Computed values

YBiSe3 [R3m, no. 160] / r2SCAN+rVV10 / formation enthalpy: -1.28 eV/atom
TeI3Cl [Pmn2_1, no. 31] / r2SCAN+rVV10 / formation enthalpy: -0.24 eV/atom
HfxZr1−xS3 (x = 0.9) [P2_1/m, no. 11], random alloy / r2SCAN+rVV10 / formation enthalpy: -1.40 eV/atom
HfTi2N2 [Immm, no. 71] / r2SCAN / formation enthalpy: -1.68 eV/atom
(CoxPd1−x)2MnAl (x = 0.75) [Fm-3m, no. 225], random alloy / r2SCAN / formation enthalpy: -0.45 eV/atom
Cu2Cd0.917Zn0.083GeSe4 [I-42m, no. 121], random alloy / r2SCAN / formation enthalpy: -0.42 eV/atom
TiTaBi [P4/nmm, no. 129] / r2SCAN+rVV10 / formation enthalpy: -0.12 eV/atom
GaTe0.75Se0.25 [P63/mmc], random alloy / r2SCAN+rVV10 / formation enthalpy: -0.47 eV/atom
U2Fe3IrP4 [P-4m2, no. 115] / r2SCAN / formation enthalpy: -0.75 eV/atom
TaxY1−xB2 (x = 0.25) [P6/mmm, no. 191], random alloy / r2SCAN / formation enthalpy: -0.67 eV/atom
PbxCr1−xTe (x = 0.867) [Fm-3m, no. 225], random alloy / r2SCAN+rVV10 / formation enthalpy: -0.43 eV/atom
Ti3VC2 [Imma, no. 74] / r2SCAN / formation enthalpy: -0.69 eV/atom
NixMn1−xMoO4 (x = 0.25) [P2/c, no. 13], random alloy / r2SCAN+U / formation enthalpy: -1.98 eV/atom
Ga2AlTe3 [C2/m, no. 12] / r2SCAN+rVV10 / formation enthalpy: -0.43 eV/atom
Pb0.5Sc0.5Se [Fm-3m], random alloy / r2SCAN+rVV10 (remark: The cell didn't keep the structure that is given, since its atoms moved up to 2.3 Å from their sites and it was strained by 11%, so its values are those of a distorted form) / formation enthalpy: -1.22 eV/atom
SrNb2O6 [P21/c] / r2SCAN / formation enthalpy: -3.13 eV/atom
SrMgSbBr [R-3m, no. 166] / r2SCAN+rVV10 / formation enthalpy: -1.47 eV/atom
BP1−xAsx (x = 0.754) [F-43m, no. 216], random alloy / r2SCAN / formation enthalpy: -0.19 eV/atom
PbSe1−xSx (x = 0.511) [Fm-3m, no. 225], random alloy / r2SCAN+rVV10 / formation enthalpy: -0.66 eV/atom
arsenic(III) selenide [C2/m, no. 12] / r2SCAN+rVV10 / formation enthalpy: -0.12 eV/atom; vs measured: As2Se3 (phase not stated): formation enthalpy = -103 kJ/mol, or -0.2135 eV/atom (single crystal, 298.15 K, uncertainty 21 kJ/mol, direct synthesis calorimetry)
Magnéli phase V6O11 / r2SCAN / formation enthalpy: -2.66 eV/atom; vs measured: formation enthalpy = -2.499 eV/atom (powder, 298.15 K, combustion calorimetry)
Ge0.625Pb0.375Se [Pnma], random alloy / r2SCAN+rVV10 / formation enthalpy: -0.36 eV/atom
Cd2SnSiAs4 [I-4] / r2SCAN+rVV10 / formation enthalpy: -0.18 eV/atom
MoxSn1−xS2 (x = 0.744) [R3m, no. 160], random alloy / r2SCAN+rVV10 (remark: The semilocal gap was 0.12 eV narrower at other k-points than at the end members' valleys, so the gap is too wide by about that) / formation enthalpy: -0.65 eV/atom
Ba2La2Co4O11 [P2/m] / r2SCAN+U / formation enthalpy: -2.30 eV/atom
Fe0.75Zr0.25Pt3 [Pm-3m], random alloy / r2SCAN / formation enthalpy: -0.49 eV/atom
Sc9Te2 [Cmc2_1, no. 36] / r2SCAN / formation enthalpy: -0.51 eV/atom
Sr4Ga(CN2)N3 [P21/c] / r2SCAN / formation enthalpy: -0.88 eV/atom
ZrZnV [Fd-3m, no. 227], random alloy / r2SCAN / formation enthalpy: -0.15 eV/atom
GdNHBr [P6_3mc, no. 186] / r2SCAN+rVV10 / formation enthalpy: -1.52 eV/atom
Gd2Si0.125Ge0.875O5 [P2_1/c, no. 14], random alloy / r2SCAN / formation enthalpy: -3.15 eV/atom
Gd1.167Y1.833GaO6 [Cmc2_1, no. 36], random alloy / r2SCAN / formation enthalpy: -3.41 eV/atom